Computed values

Compound & Symmetry & Case & measured & Method & Calculated band gap [eV] \\
\hline
B2NP & Cm & uniaxial [010] strain of +1.5%, laterally clamped & - & r²SCAN+D3(BJ) & 0.00 \\
zinc-blende InP & F-43m & -0.75% biaxial strain in the (001) plane & unstrained InP (F-43m): band gap 1.35 eV (300 K) & GW (G0W0 from LDA) & 1.26 \\
hexagonal diamond Si & P63/mmc & - & band gap 1.2 eV (4-layer polytype, optical transmission) & GW (G0W0 from PBE) & 0.95 \\
ZrHfN2 & P-6m2 & - & - & r2SCAN & 0.00 \\
rock-salt NaCl & Fm-3m & at 4 GPa & NaCl (Fm-3m) at ambient pressure: band gap 8.6 eV (298 K) & GW (G0W0 from PBEsol) & 8.49 \\
zinc-blende GaP & F-43m & +2.4% biaxial strain parallel to (001) & GaP (F-43m): band gap 2.25 eV (p-type) & PBE+D3(BJ) & 1.28 \\
Heusler HfPd2Al & - & - & band gap 0 eV (L2_1, a metal, no gap) & PBEsol & 0.00 \\
NaCl-type LiI & - & +0.75% biaxial strain parallel to (001) & unstrained LiI (Fm-3m): band gap 5.9 eV & GW (G0W0 from PBE) & 5.89 \\
cubic Na2S & - & - & - & PBE & 2.46 \\
otavite (CdCO3) & R-3c & P = 6 GPa & - & PBE0@PBE & 5.77 \\
CuAl & P2/m & lattice fixed to that of AgAl & unstrained CuAl (body-centered orthorhombic): band gap 0 eV (metallic, no gap) & PBEsol & 0.00 \\
half-Heusler HfPdSn & - & - & - & B3PW91 & 1.13 \\
PtCuAl3 & P3m1 & lattice fixed to that of NiCuAl3 & - & PW91 & 0.00 \\
B2AsN & P-4m2 & - & - & HSE06+D3(BJ) & 0.61 \\
Al & Fm-3m & -1% uniaxial strain along [001] & unstrained Al (Fm-3m): band gap 0 eV (a metal, no gap) & vdW-DF & 0.00 \\
L12 AgPt3 & - & - & - & PBE & 0.00 \\
zinc-blende ZnSe & F-43m & uniaxially strained by -0.8% along [001] & unstrained ZnSe (F-43m): band gap 2.58 eV (298 K, direct) & RPBE+D3 & 1.40 \\
rock-salt MgS & - & uniaxially strained by +3% along [110] & - & PBEsol & 2.41 \\
cubic AlAs & - & uniaxial [111] strain of +2.25%, laterally clamped & unstrained AlAs (F-43m): band gap 2.16 eV (298 K) & HSE06 & 2.09 \\
K2PtC2 & P-3m1 & - & - & HSE06@PBE & 1.63 \\
GeSi3 & P-4m2 & +2.4% biaxial strain in the (110) plane & - & PBEsol & 0.00 \\
zinc-blende SiGe & F-43m & P = 2 GPa & Si0.5Ge0.5 (alloy, amorphous): optical gap 1.45 eV (film, hydrogenated a-Si,Ge:H, about 50 at.% Ge, glow discharge, Tauc plot) & GFN1-xTB (tight binding) & 0.29 \\
cubic BAs & F-43m & -2.4% biaxial strain in the (111) plane & unstrained BAs (zincblende, F-43m): band gap 1.83 eV (single crystal, UV-Vis transmission) & WC & 0.91 \\
Ga2AlN3 & I-4m2 & lattice fixed to that of In2AlN3 & Ga2AlN3 (alloy, P63mc): band gap 4.09 eV (film, photoluminescence peak) & rSCAN & 1.51 \\
rutile GeO2 & - & +1.5% biaxial strain parallel to (001) & unstrained GeO2 (rutile, P42/mnm): band gap 4.6 eV & PBE+D3(BJ) & 1.00 \\
Cs3LiF4 & Pm-3m & - & - & r²SCAN+D4 & 4.98 \\
antifluorite Rb2S & - & under biaxial strain of +2.4% in the (110) plane, other dimensions fixed & - & rev-vdW-DF2 & 1.74 \\
Ca2NCl & R-3m & - & - & vdW-DF2 & 2.51 \\
ScAl2N3 & P3m1 & - & - & GW (G0W0 from PBE) & 4.05 \\
KLiSe & P4/nmm & on the lattice of KLiTe & - & PBE0@PBE & 3.54 \\
SiC7 & P-43m & - & - & PBEsol & 2.52 \\
KNaTe & P4/nmm & - & - & PBEsol & 1.98 \\